According to SevenNet-l3i5+D3(BJ) (machine-learned potential), CBiO3 (R-3m) has an average volume per atom of 13.6 Å3/atom. At the DFT-r2SCAN level, intermetallic Mg3Au2In (P4/mmm) shows an average volume per atom of 19.2 Å3/atom. According to PET-OMat-S (machine-learned potential), MgCrF6 (magnesium chromium fluoride) (P312) has an average volume per atom of 11.9 Å3/atom. Measurements on MgCrF6 (R-3) find a volume of 12.29 Å³/atom (diffraction). At the PET-OMat-S+D3(BJ) (machine-learned potential) level, As2Se3 (C2/m) shows an average volume per atom of 23.2 Å3/atom. Experimentally, it has a volume of 23.13 Å³/atom (diffraction). At the vdW-DF2 level, intermetallic LaPd4In2 (I4/mmm) shows an average volume per atom of 21.8 Å3/atom. At the PET-OMat-S (machine-learned potential) level, chalcopyrite zinc silicon arsenide (I-42d) shows an average volume per atom of 22.2 Å3/atom. At the DFT-PBEsol level, VMo3N4 (vanadium molybdenum nitride) (P-6m2) shows an average volume per atom of 9.5 Å3/atom. At the PET-MAD-S 1.6 (machine-learned potential) level, ordered Ag4Al0.5Ga2.5 (Pm) shows an average volume per atom of 17.0 Å3/atom. At the SevenNet-0 (machine-learned potential) level, Y2RhZn6 (P-3m1) shows an average volume per atom of 18.1 Å3/atom. According to DFT-HSE06, α-sodium carbonate has an average volume per atom of 12.3 Å3/atom. Measurements on Na2CO3 (C2/m) find a volume of 11.56 Å³/atom (295 K, diffraction). According to DFT-r2SCAN, CdZn3Se2Te2 (R3m) has an average volume per atom of 27.1 Å3/atom. At the PET-OMat-S (machine-learned potential) level, intermetallic YGa4 (Imma) shows an average volume per atom of 19.3 Å3/atom. According to DFT-PBEsol, intermetallic TiVCoAl (F-43m) has an average volume per atom of 13.3 Å3/atom. According to MS0, Nb2MoWO10 (niobium molybdenum tungsten oxide) (P-4m2) has an average volume per atom of 14.3 Å3/atom. According to DFT-r2SCAN, Zn3SiGe2P6 (C2) has an average volume per atom of 19.5 Å3/atom. According to DFT-HSE06, Ti4Mn4Co4SnGe3 (P-43m) has an average volume per atom of 12.3 Å3/atom.